First-principles data

## Al1 Pt6 Zn1 (space group No. 123)
MACE-MPA-0 (machine-learned potential) results
isotropic shear modulus μ (Hill approximation): 73.47 GPa
aggregate Young's modulus Y (VRH): 197.9 GPa
second-order elastic constant C11: 331.5 GPa
second-order elastic constant C12: 128.4 GPa
second-order elastic constant C13: 185.6 GPa
second-order elastic constant C33: 274.3 GPa

## Cd1 S1 Se1 Zn1 (space group No. 160)
PW91 results
volume: 24.8 Å³ per atom

## MgB2ZrO6 (space group R-3), -2.25% biaxial strain in the (0001) plane, other dimensions held
GLLB-SC results
harmonic average of the effective mass of holes over crystal directions: 2.539 mₑ

## AgCuAu2 (space group P4/mmm)
PBE+D3 results
density of states within about 0.2 eV of the Fermi energy: 0.278 states/eV per atom
mean magnitude of the group velocity on the Fermi surface: 11.08 10⁵ m/s

## ordered W0.5Mo0.5Si2 (space group No. 12), -4.5% biaxial strain in the (001) plane, other dimensions held
DFT (PBEsol) results
density of states within about 0.2 eV of the Fermi energy: 0.089 states/eV per atom
energy difference ΔE with respect to the unstrained lattice: 111.8 meV atom⁻¹
average in-plane normal stress (+ tensile, − compressive): -33.02 GPa

## Cu1 Ga1 S1 Se1 (space group No. 156), +1% biaxial strain in the (11-20) plane
rVV10 results
density of states within about 0.2 eV of the Fermi energy: 0.299 states/eV per atom
mean magnitude of the group velocity on the Fermi surface: 2.440 10⁵ m/s

## C2Si (space group P3m1)
DFT (PBEsol) results
bulk modulus B: 249 GPa

## Co2 Ni2 Pt1 (space group No. 166), +1.6% biaxial strain in the (0001) plane, other dimensions held
DFT (PBEsol) results
remark: doubtful
energy difference ΔE with respect to the unstrained lattice: 10.36 meV atom⁻¹

## SrHg2 (space group P6/mmm)
DFT (LDA) results
formation energy: -0.63 eV/atom

## Hf2 O5 Sr2 Te1 (space group No. 97)
DFT (PBEsol) results
calculated minimum vertical band gap: 1.693 eV

## ordered GaP0.6As0.4 (space group No. 160)
PET-OMat-S (machine-learned potential) results
bulk modulus B: 68 GPa

## rock-salt NaBr (space group Fm-3m)
PET-OMAD-S+D3(BJ) (machine-learned potential) results
volume: 24.5 Å³ per atom
measured: volume 26.65 Å³/atom (305 K, diffraction)